DFT results

We ran MACE-MPA-0 (machine-learned potential) on W2TiTa3C3 [No. 156] (remark: without LO-TO splitting) and found that its highest optical phonon frequency at Γ is 574 1/cm.

When GaLi2Ba [No. 166] is calculated with r2SCAN meta-GGA, the DOS near EF (about ±0.2 eV) is 0.709 states/eV per atom and the mean Fermi velocity ⟨vF⟩ is 3.888 10⁵ m/s.

We ran HSE06 hybrid DFT on Ni3FeMn2 [No. 123] and found that its DOS near EF (about ±0.2 eV) is 0.367 states/eV per atom, its spin polarisation near the Fermi level is -42.27 % and its maximum local spin moment is 3.774 μ_B.

When Ag4Pd4Mg [No. 139] ((110) biaxial strain, ε = -1.5%) is calculated with EAM (force field), the E_strained − E_unstrained is 2.438 meV/atom and the average in-plane stress (tensile positive) is -1.678 GPa.

We ran DFT (PBEsol) on ZnRh2Nb [No. 139] (+3.6% shear, axes [001] and [110]) and found that its DOS near EF (about ±0.2 eV) is 0.385 states/eV per atom, its mean Fermi velocity ⟨vF⟩ is 5.599 10⁵ m/s, its E_strained − E_unstrained is 6.392 meV/atom and its shear stress is 3.938 GPa.

When CoNiAg6 [Cmmm] is calculated with PET-OMat-S (machine-learned potential) (remark: without LO-TO splitting), the highest optical phonon frequency at Γ is 214 1/cm.

When InTe [Fm-3m] is calculated with r2SCAN meta-GGA, the unit-cell parameter a is 6.232 angstrom, the D_calc is 6.654 g/cm^3, the average nearest-neighbor distance is 3.116 angstrom, the minimum distance from Te to its nearest neighbors is 3.116 angstrom and the d_max from Te to its first coordination shell is 3.116 angstrom. Experiment gives it a = 6.154 Å. Experiment gives InTe (tetragonal, I4/mcm) a density of 6.29 g/cm³.

We ran DFT (PBEsol) on ZrYSbO6 [No. 149] (remark: doubtful) and found that its directionally averaged hole effective mass (harmonic mean) is 2.636 m0.

When SnO2 (tin dioxide) [No. 122] is calculated with GAM, the c33 is 21.22 GPa, the c44 is 8.33 GPa, the νH is 0.310, the speed of sound (longitudinal, polycrystalline) is 2.777 km/s, the vt (polycrystal) is 1.457 km/s and the Debye characteristic temperature from elastic data is 169.7 K. Experiment gives SnO2 (P42/mnm) a Poisson's ratio of 0.29 (single crystal, Voigt-Reuss-Hill average of ultrasonic elastic constants) and a Debye temperature of 570 K. Experiment gives SnO2 (cassiterite, P42/mnm) a transverse speed of sound of 3.4 km/s (mean value for mineral). Experiment gives SnO2 (rutile, P42/mnm) a longitudinal speed of sound of 7.02 km/s.

We ran HSE06 hybrid DFT on Ag2RaSiS4 [No. 23] (at the lattice parameters of RaAg2SiSe4) and found that its computed Eg (direct) is 2.800 eV and its directionally averaged hole effective mass (harmonic mean) is 0.536 m0.

When SnTi4N2 [No. 63] is calculated with PET-OMAD-S (machine-learned potential), the softest optical mode frequency at q = 0 (negative if unstable) is 91.38 1/cm.

When Sn2BiScSe2S3 [Cm] (+3.6% biaxial strain in the (001) plane, other dimensions held) is calculated with GLLB-SC, the electron effective mass is 0.28 m0.